LAK run on ordered GaAs0.2Sb0.8 (space group P4/mmm, no. 123) (remark: doubtful: it includes the strain energy of another functional's geometry) finished: E_form = 0.41 eV atom⁻¹
r2SCAN run on Ti2PbCaO6 (space group P4mm, no. 99) (remark: doubtful: it includes the strain energy of another functional's geometry) finished: E_form = -2.94 eV atom⁻¹
r2SCAN run on ordered Mg0.5Zn0.5Te (space group Cm, no. 8) (remark: doubtful: it includes the strain energy of another functional's geometry) finished: E_form = -0.79 eV atom⁻¹
vdW-DF-C09 run on Al3TaLaBa3O12 (space group Amm2, no. 38) finished: E_form = -3.41 eV atom⁻¹
PET-OMat-S (machine-learned potential) run on AlAuMn2 (space group P4/mmm, no. 123) finished: E_form = -0.10 eV atom⁻¹
PET-OMat-S (machine-learned potential) run on AuBiPI (space group R3m) (remark: doubtful: it relaxed to a cell whose proportions differ from the given one's by over 8%) finished: E_form = -0.06 eV atom⁻¹
PET-MAD-S 1.6 (machine-learned potential) run on Hg2B (space group P42/mnm, no. 136) finished: E_form = 0.73 eV atom⁻¹
WC run on Ca2BiNbO6 (space group P4/mmm) (remark: doubtful: it includes the strain energy of another functional's geometry) finished: E_form = -2.17 eV atom⁻¹
MACE-MPA-0 (machine-learned potential) run on AlIn2N3 (space group C2/c, no. 15) finished: E_form = -0.13 eV atom⁻¹
PBEsol run on HgZnS2 (space group P3m1) finished: E_form = -0.45 eV atom⁻¹
PBE run on ordered Zr0.5Hf0.5O2 (space group P21, no. 4) (remark: doubtful: it includes the strain energy of another functional's geometry) finished: E_form = -3.50 eV atom⁻¹
PBEsol+D3(BJ) run on norsethite MgBaC2O6 (space group R-3m, no. 166) finished: E_form = -2.30 eV atom⁻¹; vs expt.: formation enthalpy -2351 kJ/mol (powder, 298.15 K, temperature dependence of the solubility product)